DFT results

VCoB₂ (I4̄m2), external pressure of 7.5 GPa; DFT-r2SCAN; D(E) averaged from about 0.2 eV below to about 0.2 eV above E_F: 0.424 states/eV per atom
ordered ZnTe₀.₅S₀.₅ (P4/mmm); DFT-r2SCAN; D(E) averaged from about 0.2 eV below to about 0.2 eV above E_F: 0.218 states/eV per atom; Fermi velocity averaged over the Fermi surface: 5.845 10⁵ m/s
PdNiGe₂ (Pmn2₁); DFT-PBEsol; D(E) averaged from about 0.2 eV below to about 0.2 eV above E_F: 0.300 states/eV per atom
HfMoN2 (P-3m1), +0.75% uniaxial strain along [1-100]; SCAN; D(E) averaged from about 0.2 eV below to about 0.2 eV above E_F: 0.309 states/eV per atom
CaFe2HfO6 (R32); DFT-PBEsol (remark: doubtful); D(E) averaged from about 0.2 eV below to about 0.2 eV above E_F: 0.500 states/eV per atom; spin polarisation of the electronic states near the Fermi level: -63.37 %
Tc (Fm3̄m); DFT-r2SCAN; D(E) averaged from about 0.2 eV below to about 0.2 eV above E_F: 1.034 states/eV per atom; Fermi velocity averaged over the Fermi surface: 7.106 10⁵ m/s; Hill-averaged shear modulus G_H: 141.9 GPa; Young's modulus E in the Hill approximation: 371.2 GPa; C11: 455.9 GPa; C12: 255.2 GPa [measured: Tc (hcp, P63/mmc): shear modulus 123 GPa (polycrystal, 298 K), Young's modulus 322 GPa (polycrystal, 298 K)]
ZrWGeSi₃ (Amm2); DFT-PBE; D(E) averaged from about 0.2 eV below to about 0.2 eV above E_F: 0.353 states/eV per atom
HfTi₂NiSi₄ (Pm), biaxial ε_∥ = -3%, (010) plane; DFT-PBE; D(E) averaged from about 0.2 eV below to about 0.2 eV above E_F: 0.506 states/eV per atom
tetragonal WSi₂, uniaxially strained by -1.5% along [100]; DFT-PBE; D(E) averaged from about 0.2 eV below to about 0.2 eV above E_F: 0.098 states/eV per atom; E(ε) − E(0): 3.749 meV/atom; σ (uniaxial, tension positive): -5.880 GPa
ordered Ba₀.₅Sr₀.₅RuO₃ (Imm2), (001) biaxial strain, ε_∥ = +2%, ε_⊥ = 0; DFT (LDA) (remark: doubtful); D(E) averaged from about 0.2 eV below to about 0.2 eV above E_F: 0.664 states/eV per atom; maximum atom-resolved spin moment: 0.759 μB; E(ε) − E(0): 11.63 meV/atom
LaTiO₃ (P3m1); rSCAN; D(E) averaged from about 0.2 eV below to about 0.2 eV above E_F: 0.417 states/eV per atom; spin polarisation of the electronic states near the Fermi level: 100 %; maximum atom-resolved spin moment: 0.930 μB [measured: LaTiO3 (orthorhombic perovskite, GdFeO3-type, Pnma): ordered moment 0.57 μB (for Ti, neutron powder diffraction)]
Fe₂CoCu (P2/m); DFT (LDA); D(E) averaged from about 0.2 eV below to about 0.2 eV above E_F: 0.819 states/eV per atom; Fermi velocity averaged over the Fermi surface: 3.061 10⁵ m/s; spin polarisation of the electronic states near the Fermi level: -52.46 %; maximum atom-resolved spin moment: 2.520 μB
GaInAsBi (Pmm2); BLYP (remark: doubtful); D(E) averaged from about 0.2 eV below to about 0.2 eV above E_F: 0.080 states/eV per atom
Ti₄Ru₅Ni (P4/mmm); optB88-vdW; D(E) averaged from about 0.2 eV below to about 0.2 eV above E_F: 0.911 states/eV per atom; spin polarisation of the electronic states near the Fermi level: -5.50 %
ordered Co₂Hf₀.₅Zr₀.₅Si₂ (C2/m), biaxial ε_∥ = +1%, (100) plane; optB88-vdW; D(E) averaged from about 0.2 eV below to about 0.2 eV above E_F: 0.566 states/eV per atom
Mo3WTe8, sheet; DFT-r2SCAN; D(E) averaged from about 0.2 eV below to about 0.2 eV above E_F: 0.154 states/eV per atom
Sn (R3̄); DFT-PBE; D(E) averaged from about 0.2 eV below to about 0.2 eV above E_F: 0.184 states/eV per atom
TiCoTe₄ (P2/m); SCAN; D(E) averaged from about 0.2 eV below to about 0.2 eV above E_F: 0.380 states/eV per atom
Ge2SbGaTe5 (P3m1), -0.5% biaxial strain in the (0001) plane; WC; D(E) averaged from about 0.2 eV below to about 0.2 eV above E_F: 0.311 states/eV per atom
IrCo₅ (Amm2), external pressure of 1.5 GPa; DFT-PBEsol; D(E) averaged from about 0.2 eV below to about 0.2 eV above E_F: 1.105 states/eV per atom; spin polarisation of the electronic states near the Fermi level: -22.65 %; maximum atom-resolved spin moment: 1.816 μB
Ba (Im-3m); DFT (LDA); D(E) averaged from about 0.2 eV below to about 0.2 eV above E_F: 0.967 states/eV per atom; Fermi velocity averaged over the Fermi surface: 4.348 10⁵ m/s; directionally averaged bare plasma frequency: 3.510 eV; direction-averaged resistivity scaling figure of merit (ρ_0λ): 20.78 10⁻¹⁶ Ω m²
VPtS₄ (P2/m); DFT-r2SCAN; D(E) averaged from about 0.2 eV below to about 0.2 eV above E_F: 0.432 states/eV per atom; spin polarisation of the electronic states near the Fermi level: 64.07 %; maximum atom-resolved spin moment: 1.212 μB
AgTe₃ (Im3̄m); DFT-PBEsol (remark: doubtful); D(E) averaged from about 0.2 eV below to about 0.2 eV above E_F: 0.388 states/eV per atom; Fermi velocity averaged over the Fermi surface: 8.399 10⁵ m/s
Nb₂InC MAX phase (P6₃/mmc), biaxial ε_∥ = -0.75%, (112̄0) plane; revTPSS; D(E) averaged from about 0.2 eV below to about 0.2 eV above E_F: 0.436 states/eV per atom
BaSrRuO₄ (I4mm), biaxial ε_∥ = -1.5%, (001) plane; DFT-PBEsol; D(E) averaged from about 0.2 eV below to about 0.2 eV above E_F: 0.465 states/eV per atom; E(ε) − E(0): 6.940 meV/atom; mean biaxial stress (tension positive): -5.243 GPa
PtNi (R-3m), on the lattice of PtCu; DFT-PBE; D(E) averaged from about 0.2 eV below to about 0.2 eV above E_F: 1.456 states/eV per atom; Fermi velocity averaged over the Fermi surface: 3.328 10⁵ m/s; spin polarisation of the electronic states near the Fermi level: -66.33 %; maximum atom-resolved spin moment: 0.800 μB [measured: unstrained Ni0.5Pt0.5 (alloy, Fm-3m): ordered moment 0.28 μB (for Ni, magnetic diffuse neutron scattering)]
YCrGe₃ (P6₃/mmc), spin polarization neglected; WC; D(E) averaged from about 0.2 eV below to about 0.2 eV above E_F: 0.682 states/eV per atom
rock-salt VC; WC; D(E) averaged from about 0.2 eV below to about 0.2 eV above E_F: 0.554 states/eV per atom; Fermi velocity averaged over the Fermi surface: 4.721 10⁵ m/s
tetragonal BaFe₂As₂ (I4/mmm), biaxial ε_∥ = -1%, (001) plane; revPBE (remark: doubtful); D(E) averaged from about 0.2 eV below to about 0.2 eV above E_F: 0.700 states/eV per atom
HfTi₃NbN₅ (R3m); DFT-r2SCAN; D(E) averaged from about 0.2 eV below to about 0.2 eV above E_F: 0.397 states/eV per atom
W₂N (I4₁/amd); TPSS; D(E) averaged from about 0.2 eV below to about 0.2 eV above E_F: 0.556 states/eV per atom
alpha-SnO (P4/nmm), biaxial ε_∥ = -0.8%, (001) plane; DFT (LDA); D(E) averaged from about 0.2 eV below to about 0.2 eV above E_F: 0.048 states/eV per atom